DFT results

Calculations on the (1 0 0) surface of hafnium titanate (HfTiO₄) [I4̄m2] (5.8 Å film) with PBEsol yield an ionization energy of 6.66 eV.

With LDA, we obtain for B2 IrAl [Pm3̄m] a lattice constant a of 2.978 Å. Experimentally, it has a = 2.988 Å (polycrystal, X-ray diffraction).